Calculated properties

ordered AlP₀.₅As₀.₅ (space group R3m, rhombohedral) was studied in GFN1-xTB (tight binding), where its mean atomic volume equals 21 Å3/atom.
Li₄NbO₄ (space group I4/m, tetragonal) was studied in MACE-MPA-0 (machine-learned potential), where its mean atomic volume equals 11 Å3/atom.
Within PET-OMat-S (machine-learned potential), AgCuSn (space group I4mm, tetragonal) is found to have a mean atomic volume of 18 Å3/atom.
HfTi4N5 (space group I4/m) (-2.4% uniaxial strain along [100]) was studied in PBE, where its mean atomic volume equals 10 Å3/atom.
Within LDA, Sc2GaAl2As5 (space group Imm2) is found to have a mean atomic volume of 24 Å3/atom.
MoRu₂Ni (space group P6̄m2, hexagonal) was studied in PET-OMat-S (machine-learned potential), where its mean atomic volume equals 14 Å3/atom.
Nb₃AlC₂ (space group P6₃/mmc, hexagonal) was studied in PBEsol, where its mean atomic volume equals 13 Å3/atom.
fcc lead (at 3 GPa) was studied in r2SCAN, where its mean atomic volume equals 29 Å3/atom. Measurements on Pb (Fm-3m) at ambient pressure find a volume of 30.32 Å³/atom (diffraction).
Cs3TiF7 (space group P4/mbm) was studied in PBE, where its mean atomic volume equals 22 Å3/atom. In the lab, it shows a volume of 20.60 Å³/atom (diffraction).
TaMoW₂ (space group Pmmm, orthorhombic) was studied in SevenNet-0 (machine-learned potential), where its mean atomic volume equals 17 Å3/atom.
Within PBEsol, Hf₃NbS₈ (space group I4̄2m, tetragonal) is found to have a mean atomic volume of 20 Å3/atom.
LaYAl₂O₆ (space group I4̄2m, tetragonal) (biaxial ε∥ = -3.6%, (001) plane) was studied in PBEsol, where its mean atomic volume equals 10 Å3/atom.
TiTaAl₂ (space group Amm2, orthorhombic) was studied in PBEsol, where its mean atomic volume equals 16 Å3/atom.
Within PBEsol, Sr₂TeSeO₆ (space group Pm, monoclinic) is found to have a mean atomic volume of 16 Å3/atom.
Within SevenNet-l3i5 (machine-learned potential), Ba₂CoTaO₆ (space group P4/mmm, tetragonal) is found to have a mean atomic volume of 14 Å3/atom.
Cd₂NF (space group R3̄m, rhombohedral) was studied in PET-OMat-S (machine-learned potential), where its mean atomic volume equals 15 Å3/atom.
Sc3GaAlN5 (space group I4mm) (-0.75% biaxial strain in the (001) plane) was studied in r2SCAN, where its mean atomic volume equals 10 Å3/atom.
Mg₂Cd₂Se₃Te (space group Cm, monoclinic) (biaxial ε∥ = +2.4%, (001) plane) was studied in LAK, where its mean atomic volume equals 31 Å3/atom.
ScSb3Se2Te4 (space group R3m) was studied in PBE+D3(BJ), where its mean atomic volume equals 29 Å3/atom.
CsCl-type iron monoaluminide (+1% strain applied along the [001] axis) was studied in PBE, where its mean atomic volume equals 12 Å3/atom. In experiments on unstrained FeAl (Pm-3m), the volume is 12.32 Å³/atom (diffraction).
Within PBE, CoPdGeSi (space group Pm) is found to have a mean atomic volume of 14 Å3/atom.
Within PBE, Pb2SSe (space group R-3m) (+2% biaxial strain in the (11-20) plane) is found to have a mean atomic volume of 29 Å3/atom.
Na2YAuCl6 (space group Fm-3m) (at 4 GPa) was studied in optB88-vdW, where its mean atomic volume equals 27 Å3/atom.
Within MACE-MPA-0 (machine-learned potential), AlSb (space group F-43m) (+1.5% biaxial strain in the (111) plane) is found to have a mean atomic volume of 31 Å3/atom. Measurements on unstrained AlSb (F-43m) find a volume of 28.86 Å³/atom (diffraction).
Within PET-MAD-S 1.6 (machine-learned potential), WN (space group P63mc) (-1.2% biaxial strain in the (0001) plane) is found to have a mean atomic volume of 12 Å3/atom. In the lab, unstrained WN (P-6m2) shows a volume of 10.23 Å³/atom (diffraction).
Within r2SCAN, delta2-molybdenum mononitride is found to have a mean atomic volume of 10 Å3/atom. In experiments on MoN (P63mc), the volume is 10.01 Å³/atom (diffraction).
Within r2SCAN, Nb3Sn (space group Pm-3m) (-1% biaxial strain in the (111) plane) is found to have a mean atomic volume of 18 Å3/atom. Experiment gives unstrained Nb3Sn (Pm-3n) a volume of 18.64 Å³/atom (diffraction).
Within PET-OMAD-S (machine-learned potential), MoPt₂Si₃ (space group Pmc2₁, orthorhombic) (-1.5% strain applied along the [001] axis) is found to have a mean atomic volume of 14 Å3/atom. Experimentally, unstrained MoPt2Si3 (Pmc21) has a volume of 14.57 Å³/atom (293 K, diffraction).
Within PBEsol, InVC2 (space group R3m) is found to have a mean atomic volume of 14 Å3/atom.
ordered CdS₀.₅Se₀.₅ (space group P4̄m2, tetragonal) was studied in LDA, where its mean atomic volume equals 26 Å3/atom.
Within MEAM (force field), B2 PdAl (space group Pm3̄m, cubic) (biaxial ε∥ = -0.5%, (110) plane) is found to have a mean atomic volume of 13 Å3/atom.
Within rigid-ion Morse (force field), BaSr₂Ti₂SnO₉ (space group P3m1, trigonal) is found to have a mean atomic volume of 13 Å3/atom.